Computed values

We ran r2SCAN+rVV10 on HgAg3 (space group Pm-3m) and found that its V/N is 18.1 Å^3/atom. We ran PBEsol on the K-Ag-In compound KAg<sub>4</sub>In<sub>6</sub> (space group P-6m2) and found that its V/N is 23.2 Å^3/atom. We ran PBE on ordered W<sub>0.5</sub>Mo<sub>0.5</sub> (space group R3) ([1-100] axis strained uniaxially by +1%) and found that its V/N is 16.2 Å^3/atom. When WMoSe4 (space group Pmmn) (+1% uniaxial strain along [010]) is calculated with GFN1-xTB (tight binding), the V/N is 19.5 Å^3/atom. We ran SevenNet-0+D3(BJ) (machine-learned potential) on Na2TaNbO6 (space group R3) and found that its V/N is 12.1 Å^3/atom. When Cr<sub>2</sub>Br<sub>5</sub> (chromium bromide) (space group C2/c) is calculated with LDA, the V/N is 24.8 Å^3/atom. We ran WC on 2H-SiC (space group P63mc) (started as wurtzite) and found that its V/N is 10.5 Å^3/atom. As measured, SiC (P63mc) has a volume of 10.34 Å³/atom (diffraction). When Si<sub>2</sub>ZrO<sub>6</sub> (space group Immm) is calculated with r2SCAN, the V/N is 10.6 Å^3/atom. We ran PET-OMat-S (machine-learned potential) on ordered Ge<sub>1.5</sub>Si<sub>1.5</sub>N<sub>4</sub> (space group Imm2) and found that its V/N is 9.3 Å^3/atom. When cubic PbTiO<sub>3</sub> (space group Pm-3m) (under an applied pressure of 12 GPa) is calculated with PET-OMat-S (machine-learned potential), the V/N is 11.8 Å^3/atom. In experiments on PbTiO3 (P4mm) at ambient pressure, the volume is 12.68 Å³/atom (298 K, diffraction). We ran SevenNet-0 (machine-learned potential) on ScLuO<sub>3</sub> (scandium lutetium oxide) (space group P3m1) (+1.2% (0001) biaxial strain) and found that its V/N is 12.1 Å^3/atom. We ran rigid-ion Morse (force field) on MgZnSn2O6 (space group R3) (+1% biaxial strain in the (11-20) plane) and found that its V/N is 11.5 Å^3/atom. We ran rigid-ion Morse (force field) on MgAl<sub>2</sub>O<sub>4</sub> (magnesium aluminum oxide) (space group R3m) and found that its V/N is 9.3 Å^3/atom. In experiments on MgAl2O4 (Fd-3m), the volume is 9.87 Å³/atom (diffraction). We ran PBEsol on Ti3VO8 (space group Cmmm) (+1.2% biaxial strain in the (100) plane) and found that its V/N is 10.4 Å^3/atom. When AgAu2 (space group Cmmm) is calculated with PBEsol, the V/N is 17.3 Å^3/atom. When CdCl<sub>2</sub> (cadmium chloride) (space group R-3m) is calculated with rev-vdW-DF2, the V/N is 24.9 Å^3/atom. Measurements on CdCl2 (R-3m) find a volume of 24.94 Å³/atom (diffraction). We ran PBE+D4 on 2H beta-GaSe and found that its V/N is 24.2 Å^3/atom. Experiment gives GaSe (P63/mmc) a volume of 24.24 Å³/atom (diffraction). When SrPbAsI (space group Pmm2) is calculated with PBE+D3, the V/N is 46.3 Å^3/atom. When TaWC<sub>2</sub> (tantalum tungsten carbide) (space group Pmm2) is calculated with MACE-MPA-0 (machine-learned potential), the V/N is 10.8 Å^3/atom. When ordered Sn<sub>0.2</sub>Ge<sub>0.8</sub>Se (space group Cm) (-2% (001) biaxial strain) is calculated with PBEsol, the V/N is 22.4 Å^3/atom. When Cu<sub>2</sub>ZnSnSe<sub>4</sub> (copper zinc tin selenide) (space group I-42m) is calculated with PBEsol, the V/N is 22.7 Å^3/atom. As measured, Cu2ZnSnSe4 (I-42m) has a volume of 22.93 Å³/atom (diffraction). When α-quartz SiO<sub>2</sub> (space group P3<sub>2</sub>21) (+0.75% (11-20) biaxial strain) is calculated with non-SCC DFTB (tight binding), the V/N is 12.5 Å^3/atom. As measured, unstrained SiO2 (P3221) has a volume of 12.55 Å³/atom (diffraction). When CoNi<sub>4</sub>Si<sub>10</sub> (cobalt nickel silicide) (space group R-3m) ([0001] axis strained uniaxially by +0.75%) is calculated with LDA, the V/N is 12.7 Å^3/atom. When InAlN2 (space group P3m1) is calculated with optB88-vdW, the V/N is 13.5 Å^3/atom.